Calculated properties

When Fe2Be in I4/mcm, tetragonal is calculated with r2SCAN meta-GGA, the V/N is 10.2 Å3/atom.

When Rb2PbSe2 in P21/c, monoclinic is calculated with r²SCAN+rVV10, the shear modulus G is 4 GPa and the Young's modulus E is 10 GPa.

We ran derived from DFT (r²SCAN) on CuCdAlTe3 in Cm and found that its band gap of the r2SCAN starting point for G0W0 is 1.01 eV.

When MnHf8Te6 in Pmmn, orthorhombic is calculated with r2SCAN meta-GGA, the ΔE_f is -0.68 eV atom⁻¹.

We ran r2SCAN meta-GGA on a (1 0 1)-oriented Mg3Ni surface in P42/mnm, tetragonal (spin polarisation off) and found that its surface energy is 1.00 J m-2.

We ran r2SCAN meta-GGA on BaNb2O6 (barium metaniobate) in P-31m, trigonal (spin polarisation off) and found that its calculated band gap is 3.86 eV. In experiments on BaNb2O6 (C2221), the band gap is 3.84 eV (powder, diffuse reflectance).

We ran r2SCAN meta-GGA on Ta2Mn in I4/mmm, tetragonal and found that its ΔE_f is -0.07 eV atom⁻¹.

When Ca3SbBO3 in P63/mmc, hexagonal is calculated with G₀W₀@HSE06 with spin-orbit coupling, the E_inv (G0W0, negative for inverted bands) is 3.73 eV and the energy margin of the topological classification (G0W0) is 3.73 eV.

When monoclinic SrBiO3 is calculated with HSEsol, the calculated band gap is 1.40 eV.

When Na2Mo3Te3O16 in C2 is calculated with HSE06 hybrid DFT, the calculated band gap is 3.72 eV. Experiment gives Na2Mo3Te3O16 (C2) a band gap of 2.95 eV.

When LiPdH3 in Pm-3m, cubic is calculated with r2SCAN meta-GGA, the shear modulus G is 41 GPa and the Young's modulus E is 108 GPa.

When Cu3MgFe2O8 in R-3m, rhombohedral is calculated with r2SCAN meta-GGA, the V/N is 10.1 Å3/atom.

When TiTa2Fe8Al in P3m1 is calculated with PBEsol+DMFT at 600 K with a fixed double counting, the relative DMFT spectral weight of the magnetic ions at the poorer gap edge (taken as 0 for no gap or a gap set by a wide band) is 0.00 %.

When the (110) surface of famatinite Cu3SbS4 in I-42m is calculated with r2SCAN meta-GGA, the surface energy is 0.34 J m-2.

When Ca2NdNbO6 in Pc is calculated with r2SCAN meta-GGA, the ΔE_f is -3.36 eV atom⁻¹.

We ran G0W0 with spin-orbit coupling on Ca3Hf2O7 in Cmcm, orthorhombic and found that its calculated band gap is 6.23 eV.

We ran G0W0 with the Bethe-Salpeter equation (from r²SCAN) on Ag2MgScF7 in Imm2, orthorhombic and found that its calculated optical band gap (G0W0-BSE) is 3.78 eV, its lowest direct exciton energy (G0W0+BSE) is 3.88 eV and its calculated electron–hole binding energy counted in the optical gap E_opt is 1.87 eV.

When CeNiBi in F-43m, cubic is calculated with r2SCAN meta-GGA, the ΔE_f is -0.72 eV atom⁻¹.

When cubic spinel zinc indate is calculated with derived from the RPA on formation and cohesion (on r²SCAN's orbitals), the formation energy per oxygen atom in the random phase approximation is -3.16 eV.

When a (3 1 1)-oriented PdGa2 surface in Fm-3m, cubic is calculated with r2SCAN meta-GGA, the WF is 4.22 eV.

We ran r²SCAN+rVV10 on pinchite (Hg5O4Cl2) and found that its shear modulus G is 14 GPa and its Young's modulus E is 40 GPa.

When the (201) surface of Sb3Se4 in C2/m is calculated with r²SCAN+rVV10, the ionization potential is 5.09 eV.

We ran r2SCAN meta-GGA on TiWP2 in P-6m2 and found that its ΔE_f is -0.86 eV atom⁻¹.

We ran r2SCAN meta-GGA on KSb2Se4 in P-1, triclinic and found that its reaction energy for release of solid selenium is -0.01 eV per Se atom and its mass fraction released as Se in the first step is 6.6 %.

When CoC5H5O4NS·3H2O in P21, monoclinic is calculated with the RPA on the spins' coupling (on r²SCAN+U's orbitals) (remark: too small to rank the orders), the E_AFM − E_FM (RPA) is 0.0 meV per magnetic atom.

We ran the RPA on a second structure type (on r²SCAN's orbitals) on α-NaFeO2-type potassium bismuth sulfide and found that its relative energy of the chalcopyrite polymorph in the random-phase approximation is 243 meV atom⁻¹ and its unsigned energy difference vs. the chalcopyrite structure (RPA) is 243 meV atom⁻¹.

We ran r2SCAN meta-GGA on Rh7Pt in Fm-3m, cubic and found that its crystal density is 13.66 g cm⁻³, its E_compound − E_competing phases is 7 meV atom⁻¹, its cohesive energy is 5.48 eV atom⁻¹ and its electronic density of states at the Fermi level N(E_F) is 1.31 per eV per atom.

When Sc3OsO in Cmcm is calculated with r2SCAN meta-GGA, the calculated band gap is 0.00 eV.

When Heusler Au2MnAl is calculated with r2SCAN meta-GGA, the net spin moment is 1.03 μB/atom. Experimentally, Au2MnAl (Fm-3m) has a saturation moment per atom of 0.775 μB.

When a (3 2 1)-oriented A15 Nb3Ir surface is calculated with r2SCAN meta-GGA, the surface energy is 2.87 J m-2.

When BaSi2O2N2 in Pbcn, orthorhombic is calculated with r²SCAN+rVV10, the bulk modulus is 110 GPa.

When Ba2SiTe4 in P21/m, monoclinic is calculated with the RPA on formation and cohesion (on r²SCAN's orbitals), the ACFDT-RPA formation energy is -1.27 eV atom⁻¹ and the RPA cohesive energy is 3.69 eV atom⁻¹.